DFT results

| Compound | Symmetry | System | Theory | Remark | Result | lab value |
|---|---|---|---|---|---|---|
| Ti3Nb2N5 | R-3m | under 3 GPa pressure | PET-OMat-S (machine-learned potential) | - | mean atomic volume 10.1 Å^3/atom | - |
| Pt2Pd2GeSi3 | Pm | -1.6% biaxial strain in the (001) plane | rev-vdW-DF2 | - | density of states within about 0.2 eV of the Fermi energy 0.291 states/eV per atom | - |
| SbAlSe2Te | R3m | - | SevenNet-l3i5+D3(BJ) (machine-learned potential) | - | bulk elastic modulus 36 GPa | - |
| ScInO3 | R32 | - | SevenNet-0 (machine-learned potential) | - | C44 61.28 GPa; Poisson's ratio (Voigt–Reuss–Hill average) 0.334; aggregate compressional wave velocity VP 6.620 km/s; transverse sound velocity vt of the polycrystalline aggregate 3.309 km/s; Debye temperature derived from elastic moduli 474.1 K | - |
| GeSi3O8 | C2/m | - | SevenNet-l3i5 (machine-learned potential) | - | mean atomic volume 8.4 Å^3/atom | - |
| CuVS2 | P-3m1 | - | DFT-LDA | not the ground state | net spin moment 0.46 μB per atom | - |
| ZnCdSeTe | P3m1 | - | PET-MAD-S 1.6 (machine-learned potential) | - | C44 13.31 GPa; Poisson's ratio (Voigt–Reuss–Hill average) 0.328; aggregate compressional wave velocity VP 3.574 km/s; transverse sound velocity vt of the polycrystalline aggregate 1.807 km/s; Debye temperature derived from elastic moduli 197.1 K | - |
| Ga2AlSbAs2 | P3m1 | - | PET-MAD-S 1.6 (machine-learned potential) | without LO-TO splitting | highest-frequency Γ mode without LO–TO splitting 362 cm^-1 | - |
| SrMn2As2 | P-3m1 | +1.6% biaxial strain in the (0001) plane, other dimensions held | BLYP | - | net spin moment 0.00 μB per atom | - |
| AuTe2I | Pmma | - | DFT (PBE) | doubtful | density of states within about 0.2 eV of the Fermi energy 0.150 states/eV per atom | - |
| C14 ScFe2 | P63/mmc | spins ferromagnetic | WC | - | net spin moment 0.77 μB per atom | ScFe2 (P63/mmc): net moment = 0.967 μB/atom (at 4.2 K, by magnetometry) |
| anatase HfO2 | - | - | GW (G0W0@PBEsol) | - | theoretical Eg 6.50 eV | HfO2 (monoclinic, P21/c): band gap = 6.0 eV (approximate) |
| 4H-Ge | - | -2% (0001) biaxial strain | PET-OMAD-S (machine-learned potential) | - | mean atomic volume 22.1 Å^3/atom | unstrained Ge (Fd-3m): volume = 22.63 Å³/atom (diffraction) |
| InAgB2C2 | P-3m1 | - | PET-OMat-S (machine-learned potential) | - | mean atomic volume 11.4 Å^3/atom | - |
| HfW2Ge3Si3 | I4mm | fixed VW2Ge3Si3 cell | MS2 | - | density of states within about 0.2 eV of the Fermi energy 0.192 states/eV per atom | - |
| PtAgAu2 | P2/m | - | MACE-MPA-0 (machine-learned potential) | - | lowest zone-centre optic mode frequency (negative when imaginary) 31.43 cm^-1 | - |
| Cu7Zn | P2/m | +0.8% (001) biaxial strain | DFT (PBE) | - | maximum distance from Cu to its first-shell neighbors 2.623 Å; perpendicular strain ε⊥ along the (001) normal -0.560 % | - |
| HfSSe | P3m1 | +2% (0001) biaxial strain | PBE+D3(BJ) | without LO-TO splitting | highest-frequency Γ mode without LO–TO splitting 291 cm^-1 | - |
| PbWSe4 | P2/m | - | rev-vdW-DF2 | - | formation energy -0.23 eV atom⁻¹ | - |
| HfZr3O8 | Pmm2 | +1.6% (100) biaxial strain | PET-MAD-S 1.6+D3(BJ) (machine-learned potential) | - | lowest zone-centre optic mode frequency (negative when imaginary) -61.07 cm^-1 | - |
| TaRhCo2 | P4/mmm | - | DFT (PBE) | - | density of states within about 0.2 eV of the Fermi energy 0.879 states/eV per atom; average Fermi velocity 2.984 10⁵ m/s; Drude plasma energy ħω_p averaged over directions 4.500 eV; bare in-plane plasma frequency ωp,ab 4.446 eV; c-axis Drude plasma frequency 4.606 eV; bulk resistivity × MFP, directional mean 9.973 10⁻¹⁶ Ω m² | - |
| Mg2ZnO3 | P-3m1 | +2.4% (0001) biaxial strain | DFT-LDA | doubtful | mh* (harmonic average over directions) 1.103 m0 | - |
| Mn2FePtZn4 | Pmmm | - | DFT (PBEsol) | - | net spin moment 1.05 μB per atom | - |
| Ru2Rh3Co3 | P3m1 | +3% (0001) biaxial strain | DFT (PBEsol) | - | density of states within about 0.2 eV of the Fermi energy 1.289 states/eV per atom; electron spin polarization in an energy window around EF -23.99 %; highest spin magnetic moment among all atomic sites 1.863 μB; avg. in-plane stress (+ = tension) 14.28 GPa | - |
| Ti3Co2Ni2Si5 | Pmm2 | +3% biaxial strain in the (001) plane | DFT (PBE) | - | a-axis lattice constant 3.947 Å; b-axis length 4.015 Å; c 11.07 Å; calculated density 4.915 g cm⁻³; average nearest-neighbor distance 2.389 Å; distance from titanium to the closest atom in its first coordination shell 2.376 Å | - |
| MoO2Br2 | - | sheet, -0.5% biaxial strain in its plane | DFT (PBEsol) | - | ionisation energy 6.93 eV | - |
| Pb3ZrHf2O9 | Amm2 | - | SCAN | - | mh* (harmonic average over directions) 0.579 m0 | - |
| demicheleite-(Br) (BiSBr) | Pnma | uniaxially strained by +1.2% along [001] | PBE+D3(BJ) | - | a-axis lattice constant 8.125 Å; b-axis length 4.041 Å; c 9.834 Å; calculated density 6.602 g cm⁻³; average nearest-neighbor distance 2.770 Å; distance from bromine to the closest atom in its first coordination shell 3.048 Å | BiSBr (Pnma): a = 8.02, b = 4.01, c = 9.7 Å (diffraction, on the paper's own axes); unstrained BiSBr (Pnma): density = 6.83 g/cm³ (298 K, X-ray) |
| MgScB4 | Pmmm | - | DFT (PBEsol) | - | mean atomic volume 9.6 Å^3/atom | - |
| AlIn3Sb2Bi2 | Fmm2 | -1% uniaxial strain along [010] | DFT (PBE) | - | density of states within about 0.2 eV of the Fermi energy 0.293 states/eV per atom; energy relative to the unstrained structure 0.252 meV/atom; axial stress under uniaxial loading (tensile positive) -0.268 GPa | - |
| rock-salt RbF | Fm-3m | - | RPBE | - | E − E(Pm-3m) -124.0 meV/atom | - |
| Mg2HfZrO6 | Fm-3m | - | DFT (PBE) | doubtful | mh* (harmonic average over directions) 1.642 m0 | - |